Computed values

| Compound | Symmetry | Case | Method | Result | experiment |
|---|---|---|---|---|---|
| trigonal CaTa2O6(0001) surface | P-31m | - | DFT (r2SCAN) | specific surface energy 0.78 J/m2 | - |
| tetragonal NiZnAl4 | P4/mmm | spin-orbit: if heavy | DFT (r2SCAN) | smallest principal value of the phonon-limited resistivity tensor at 300 K 6.71 μΩ cm; resistivity anisotropy ρ_max/ρ_min 1.55; electrical resistivity due to phonon scattering at 77 K in the Ziman approximation, using r2SCAN with any correction for spin-orbit interaction 1.01 μΩ cm; r2SCAN phonon-limited temperature coefficient of resistivity α at 300 K with any correction for spin-orbit coupling 0.380 % per K; r2SCAN Drude scattering time τ of electrons at 300 K, including any SOC correction 10.8 fs; plasma frequency (r2SCAN, with any SOC correction) 7.73 eV | - |
| rhombohedral Cm2Fe3Ge | R-3m | - | DFT (r2SCAN) | maximum local magnetic moment 6.98 Bohr magnetons; magnetization 0.00 T; abs((N_↑ − N_↓)/(N_↑ + N_↓)) at E_F 0.00 %; energy by which FM order is favored over the best competing order -189 meV per magnetic atom | - |
| orthorhombic CaRe2N4 | Pnnm | - | hybrid DFT (HSE06) | computed minimum direct energy gap 2.55 eV | - |
| rhombohedral Na2Zn17 | R-3m | - | DFT (PBEsol) | bulk modulus K 71 GPa | - |
| cubic FeS2 | - | - | hybrid DFT (HSE06) | computed band gap E_g 2.23 eV | - |
| YAg3Se3 | P-1 | - | r²SCAN+rVV10 | formation energy -0.82 eV/atom | - |
| orthorhombic Ho2BeAl2B7 | Amm2 | - | DFT (r2SCAN) | formation energy -0.49 eV/atom | - |
| monoclinic CuO | - | - | r²SCAN+U | volume per atom 10.7 Å^3/atom | volume 10.13 Å³/atom (diffraction) |
| CuTiO3 | P1 | - | r²SCAN+U | shear modulus 93 GPa; Young's modulus of elasticity 241 GPa | - |
| orthorhombic NiPd3O4 | Cmmm | - | r²SCAN+U | formation energy -0.75 eV/atom | - |
| orthorhombic SrPbO3 | Pnma | - | DFT (r2SCAN) | optical dielectric constant 5.75; lowest zone-center optical phonon frequency 67 cm-1; maximum phonon frequency ω_max at Γ (with NAC) 593 cm-1 | - |
| orthorhombic Sc7SiS5(1 3 0) surface | Cmcm | - | DFT (r2SCAN) | electron work function 3.14 eV | - |
| tetragonal Tl2PbBi2 | I4mm | - | r²SCAN+rVV10 | volume per atom 30.7 Å^3/atom | - |
| rhombohedral GaAl3N4 | R3m | - | hybrid DFT (HSE06) | computed minimum direct energy gap 4.16 eV; computed E_gap with SO coupling 3.90 eV; density ρ 4.03 g cm⁻³; energy above the lowest-energy combination of other phases 27 meV/atom | Al0.75Ga0.25N (alloy, wurtzite, P63mc): band gap 5.25 eV (film, 300 K, deep-UV photoluminescence) |
| rhombohedral Cs6ZnTl6Sn6 | R-3 | - | DFT (PBEsol) | formation energy -0.20 eV/atom | - |